zinc-blende HgSe in F-43m by RPBE -> cell parameter a 6.354 angstrom; vs expt.: a = 6.085 Å (zincblende, 300 K)
cubic GdB$_{6}$ (gadolinium hexaboride) in Pm$\bar{3}$m by hybrid DFT (HSE06) -> cell parameter a 4.094 angstrom; vs expt.: a = 4.108 Å (cubic, CsCl type)
stibnite-type bismuth sulfide by DFT (PBEsol) -> cell parameter a 11.189 angstrom, unit-cell edge length b 3.968 angstrom, c-axis length 10.947 angstrom; vs expt.: a = 11.316, b = 3.971, c = 11.178 Å (diffraction, on the paper's own axes)
kagome Fe$_{3}$Sn$_{2}$ by DFT (LDA) -> cell parameter a 5.190 angstrom, c-axis length 19.095 angstrom; vs expt.: a = 5.344, c = 19.845 Å (rhombohedral)
layered perovskite neodymium dititanate by PBE+D3 -> cell parameter a 7.669 angstrom, unit-cell edge length b 5.488 angstrom, c-axis length 13.121 angstrom, β 98.50 deg; vs expt.: a = 7.67, b = 5.46, c = 12.99 Å (on the paper's own axes)
orthorhombic CsPbI$_{2}$Br in Pnma by DFT (r2SCAN) -> cell parameter a 9.027 angstrom, unit-cell edge length b 11.706 angstrom, c-axis length 8.708 angstrom
monoclinic Pb$_{2}$O$_{3}$ (lead sesquioxide) in P2$_{1}$/c by vdW-DF3-opt2 -> cell parameter a 7.611 angstrom, unit-cell edge length b 5.716 angstrom, c-axis length 7.854 angstrom, β 112.89 deg
monoclinic EuPO$_{4}$ (europium phosphate) in P2$_{1}$/c by r²SCANh -> cell parameter a 6.341 angstrom, unit-cell edge length b 6.879 angstrom, c-axis length 8.022 angstrom, β 126.29 deg; vs expt.: b = 6.864 Å (powder X-ray diffraction, on the paper's own axes)
weissbergite (thallium antimony sulfide) by B3LYP (remark: it relaxed far from the starting structure) -> cell parameter a 6.559 angstrom, unit-cell edge length b 7.592 angstrom, c-axis length 12.351 angstrom, α 104.82 deg, β 95.31 deg, γ 112.14 deg; vs expt.: a = 6.123, b = 6.293, c = 11.838 Å (on the paper's own axes)
rhombohedral boron carbide by DFT (PBE) -> cell parameter a 5.642 angstrom, c-axis length 12.107 angstrom; vs expt.: a = 5.6, c = 12.1 Å
cubic Pd$_{2}$HfGa in Fm$\bar{3}$m by PBE0 -> cell parameter a 6.385 angstrom
L21 Pd$_{2}$ZrSn by hybrid DFT (HSE06) -> cell parameter a 6.582 angstrom; vs expt.: a = 6.561 Å (cubic MnCu2Al-type full Heusler, 300 K, powder XRD)
cubic HgIn$_{2}$S$_{4}$ (mercury indium sulfide) in Fd$\bar{3}$m by MS2 -> cell parameter a 10.929 angstrom; vs expt.: a = 10.812 Å (spinel)
C15 HfV$_{2}$ in Fd$\bar{3}$m by rev-vdW-DF2 -> cell parameter a 7.255 angstrom; vs expt.: a = 7.388 Å (polycrystal, powder X-ray diffraction)
cadmium ferrite (CdFe$_{2}$O$_{4}$) by DFT (PBE) -> cell parameter a 8.779 angstrom; vs expt.: a = 8.69 Å (cF56)
monoclinic Tl$_{2}$Hg$_{3}$S$_{4}$ in C2/c by r²SCAN+rVV10 -> cell parameter a 11.538 angstrom, unit-cell edge length b 6.734 angstrom, c-axis length 12.999 angstrom, β 114.91 deg
chalcopyrite copper gallium diselenide by PBE+D3 -> cell parameter a 5.595 angstrom, c-axis length 11.104 angstrom; vs expt.: a = 5.596, c = 11.004 Å (298 K, X-ray diffraction)
cubic TbN (terbium nitride) in Fm$\bar{3}$m by PBE0 -> cell parameter a 4.923 angstrom; vs expt.: a = 4.92 Å
tetragonal CeCoIn$_{5}$ in P4/mmm by RPBE -> cell parameter a 4.698 angstrom, c-axis length 7.648 angstrom; vs expt.: a = 4.613, c = 7.551 Å (time-of-flight neutron powder diffraction)
monoclinic Li$_{2}$MoO$_{3}$(TeO$_{3}$) in P2$_{1}$/c by vdW-DF-cx -> cell parameter a 5.367 angstrom, unit-cell edge length b 12.991 angstrom, c-axis length 8.464 angstrom, β 124.78 deg
GaMo4S8 in F-43m by DFT (r2SCAN) -> cell parameter a 9.798 angstrom; vs expt.: a = 9.74 Å (diffraction)
demicheleite-(Cl) (bismuth sulfochloride) by MS2 -> cell parameter a 7.636 angstrom, unit-cell edge length b 3.954 angstrom, c-axis length 10.765 angstrom; vs expt.: a = 7.751, b = 3.995, c = 9.992 Å (diffraction, on the paper's own axes)
cubic Li$_{2}$Pt$_{3}$B in P4$_{3}$32 by BEEF-vdW -> cell parameter a 6.872 angstrom; vs expt.: a = 6.755 Å
tetragonal TbB$_{4}$ (terbium tetraboride) in P4/mbm by BEEF-vdW -> cell parameter a 7.113 angstrom, c-axis length 4.031 angstrom; vs expt.: a = 7.118, c = 4.029 Å (tetragonal)